compound, space group, theory, result, lab value
BaSrBiAlO6, F-43m, r²SCAN, net magnetic moment μ 0.00 Bohr magnetons per atom, -
Co3BeSi4, I-4m2, GGA-PBEsol, K_0 199 GPa, -
HgSnS, "P21/m, No. 11", r2SCAN+rVV10, crystallographic density D_x 7.08 g/cc; formation energy ΔE_cp relative to the most competing phases 91 meV/atom; E_coh per atom 2.66 eV/atom; total DOS at the Fermi energy 0.03 per eV per atom, -
CuAu2TaTe4(100) slab, "P-42m, No. 111", r²SCAN, surface energy σ 0.32 J/m², -
GaAlSe3, "Cc, No. 9", r2SCAN+rVV10, shear modulus 25 GPa; Young's modulus 61 GPa, -
chalcopyrite BeSnAs2, "I-42d, No. 122", r²SCAN, K_0 68 GPa, -
Al2O3, Pnnm, r²SCAN, V/N 10.2 A^3/atom, "Al2O3 (R-3c): volume = 8.47 Å³/atom (300 K, diffraction)"
AgBi5Te2(0001) slab, "R3m, No. 160", r2SCAN+rVV10, surface energy σ 0.27 J/m², -
Cd3InS4, I-42m, GGA-PBEsol, K_0 56 GPa, -
Na4Mg2CrSiO8, "P1, No. 1", r2SCAN+U, formation enthalpy -2.48 eV/atom, -
Y3InC2(010) slab, "Cmcm, No. 63", r²SCAN, surface energy σ 1.06 J/m², -
Au3Sn2Sb, P63/mmc, r2SCAN+rVV10, formation enthalpy -0.08 eV/atom, -